Simulation summary

| Compound | Symmetry | Case | expt. | Method | Remark | Result |
|---|---|---|---|---|---|---|
| rubidium metaphosphate(011) surface | No. 71 | - | - | r²SCAN | perhaps lowered by a distortion | surface energy γ 0.09 J/m² |
| Ti2RuO7 | P63/mmc | - | - | r2SCAN+rVV10 | - | volume 12.1 Å³ per atom |
| Ag3Cu4O8 | P-1 | double counting: following, bands: r2scan, kelvin: 600 | - | r2SCAN+DMFT at 600 K, paramagnetic | - | electronic specific heat coefficient γ per formula unit from dynamical mean-field theory 14.4 mJ/(mol K²); largest instantaneous local magnetic moment along one axis from DMFT 0.85 μB |
| Cr5S6 | No. 12 | - | Cr5S6 (P-31c): volume 16.21 Å³/atom (diffraction) | r²SCAN | - | volume 16.9 Å³ per atom |
| Bh CoPt | P-6m2 | - | CoPt (P4/mmm): density 15.5 g/cm³ (permanent magnet grade) | r²SCAN | - | ρ_calc 15.78 g/cm^3; energy above the convex hull of competing phases 92 meV per atom; cohesive energy per atom 5.25 eV atom⁻¹; DOS(E_F) 0.85 per eV per atom |
| ScMgMn2Ge2 | No. 99 | - | - | r²SCAN | - | volume 17.3 Å³ per atom |
| BaBeO2 | No. 64 | - | - | diffusion Monte Carlo on cohesion (with LDA's fixed nodes) | - | E_coh (DMC) 5.63 eV atom⁻¹ |
| Sc5Co4Pd6Al4Sb | No. 82 | - | - | r²SCAN | - | volume 15.5 Å³ per atom |